{"formula": "LaRh3B2", "sg": "P6/mmm, #191", "xc": "DFT-r2SCAN", "atomic volume [Å³ per atom]": 13.6, "measured": "volume = 13.63 Å³/atom (diffraction)"}
{"formula": "LaHg2", "sg": "P6/mmm", "xc": "DFT-r2SCAN", "modulus of rigidity [GPa]": 22, "elastic modulus [GPa]": 58}
{"formula": "Th3Pt3Sb4", "sg": "R3m, #160", "xc": "r2SCAN+rVV10", "D_calc [g cm⁻³]": 10.23, "energy above the convex hull of competing phases [meV atom⁻¹]": 331, "cohesive energy [eV atom⁻¹]": 5.80}
{"formula": "LaTe", "sg": "P63/mmc", "xc": "DFT-PBE", "formation energy per atom [eV atom⁻¹]": -1.57, "measured": "LaTe (Fm-3m): formation enthalpy = -279.2 kJ/mol (298 K, Knudsen effusion mass spectrometry)"}
{"formula": "C15 LuRh2", "xc": "DFT-r2SCAN", "D_calc [g cm⁻³]": 12.41, "energy above the convex hull of competing phases [meV atom⁻¹]": -55, "cohesive energy [eV atom⁻¹]": 5.86, "electronic density of states at the Fermi level N(EF) [per eV per atom]": 0.51}
{"formula": "Sr2NiSi", "sg": "C2/m, #12", "case": "without spin polarization", "xc": "DFT-r2SCAN", "atomic volume [Å³ per atom]": 32.7}
{"formula": "CsFeO2", "sg": "I-42d, #122", "xc": "PBE0", "theoretical bandgap energy [eV]": 5.61}
{"formula": "NaCl-type mercuric telluride", "xc": "r2SCAN+D4", "formation energy per atom [eV atom⁻¹]": -0.06, "measured": "HgTe (F-43m): formation enthalpy = -7.6 kcal/mol (298 K)"}
{"formula": "K2Hg2PtCl8", "sg": "C2/m, #12", "xc": "r2SCAN+rVV10", "D_calc [g cm⁻³]": 4.73, "energy above the convex hull of competing phases [meV atom⁻¹]": 12, "cohesive energy [eV atom⁻¹]": 2.80}
{"formula": "LaAgTi2O6", "sg": "R32, #155", "xc": "DFT-HSE06", "net spin moment [μB/atom]": 0.00}
{"formula": "Ba5O4S", "sg": "I4/m, #87", "xc": "r2SCAN+rVV10", "formation energy per atom [eV atom⁻¹]": -2.67}
{"formula": "lithium manganese dioxide (LiMnO2)", "sg": "P2_1, #4", "xc": "r2SCAN+U+rVV10", "atomic volume [Å³ per atom]": 9.3, "measured": "LiMnO2 (Pmmn): volume = 9.17 Å³/atom (diffraction)"}
{"formula": "Sr3(CN2)NCl", "sg": "P3m1", "xc": "DFT-r2SCAN", "formation energy per atom [eV atom⁻¹]": -1.26}
{"formula": "EuZr(BO3)2", "sg": "P-31c", "xc": "DFT-r2SCAN", "atomic volume [Å³ per atom]": 12.2}
{"formula": "TiP2", "sg": "Pnma", "xc": "derived from the RPA on formation and cohesion (on PBEsol's orbitals)", "energy of formation of the compound per atom of phosphorus at the RPA level [eV]": -1.26}
{"formula": "Cs3Rh8Te8", "sg": "C2/m, #12", "xc": "DFT-PBE", "atomic volume [Å³ per atom]": 29.4}
{"formula": "Hf3Nb2GaSn3", "sg": "P6_3/mcm, #193", "xc": "DFT-r2SCAN", "D_calc [g cm⁻³]": 10.73, "energy above the convex hull of competing phases [meV atom⁻¹]": -61, "cohesive energy [eV atom⁻¹]": 5.44, "electronic density of states at the Fermi level N(EF) [per eV per atom]": 0.28}
{"formula": "FeTiRuO6", "sg": "Cmmm", "xc": "r2SCAN+U", "D_calc [g cm⁻³]": 5.28, "energy above the convex hull of competing phases [meV atom⁻¹]": 13}
{"formula": "Rb2NaTiF6", "sg": "Immm", "xc": "r2SCAN+U", "remark": "the magnetic order is undecided", "net spin moment [μB/atom]": 0.10}
{"formula": "Os2MnSi", "sg": "Fm-3m, #225", "xc": "DFT-r2SCAN", "formation energy per atom [eV atom⁻¹]": -0.32}
{"formula": "BaNiS2", "sg": "P4/nmm, #129", "xc": "DFT-r2SCAN", "D_calc [g cm⁻³]": 4.82, "cohesive energy [eV atom⁻¹]": 4.58, "electronic density of states at the Fermi level N(EF) [per eV per atom]": 0.30, "measured": "density = 4.94 g/cm³ (tetragonal, single crystal, directly measured density)"}
{"formula": "Y2ScP3", "sg": "P-3m1, #164", "xc": "DFT-r2SCAN", "D_calc [g cm⁻³]": 4.06, "energy above the convex hull of competing phases [meV atom⁻¹]": 19, "cohesive energy [eV atom⁻¹]": 5.53, "electronic density of states at the Fermi level N(EF) [per eV per atom]": 0.09}
{"formula": "cesium tetrafluoroarsenite (CsAsF4)", "sg": "P2_1, #4", "xc": "DFT-HSE06", "theoretical bandgap energy [eV]": 5.79}
{"formula": "Cr3O8", "sg": "P2_1/c, #14", "case": "element: Li", "xc": "r2SCAN+U", "average lithium insertion voltage [V]": 4.89, "specific capacity Q at full Li insertion [mAh/g]": 92}
{"formula": "Cs12Au2S5", "sg": "Imm2, #44", "xc": "DFT-PBE", "D_calc [g cm⁻³]": 3.62, "cohesive energy [eV atom⁻¹]": 2.43}
{"formula": "Co2VO5", "sg": "P-1, #2", "xc": "DFT-PBE", "formation energy per atom [eV atom⁻¹]": -1.52}
{"formula": "Rb3Na2Os2O11", "sg": "P1, #1", "xc": "DFT-r2SCAN", "theoretical minimum vertical gap between the valence and conduction bands [eV]": 1.55}
{"formula": "YAlB4", "sg": "Cmmm, #65", "case": "compare: mixture", "xc": "DFT (LDA)", "V0 (LDA) [Å³ per atom]": 9.77, "LDA-calculated formation enthalpy ΔHf at 0 K [eV atom⁻¹]": -0.545}
{"formula": "NiMn(PO4)F", "sg": "C2/c, #15", "xc": "PBE+U", "theoretical bandgap energy [eV]": 2.97}
{"formula": "ordered LaRh2As1.5P0.5", "sg": "P-4m2, #115", "xc": "DFT-r2SCAN", "net spin moment [μB/atom]": 0.00}
{"formula": "RbAuBr4", "sg": "P21/c", "xc": "DFT-HSE06", "theoretical minimum vertical gap between the valence and conduction bands [eV]": 2.52, "theoretical fundamental gap including spin–orbit effects [eV]": 2.40}
{"formula": "Fe8Ge3O16", "sg": "P1, #1", "xc": "r2SCAN+U", "formation energy per atom [eV atom⁻¹]": -1.70}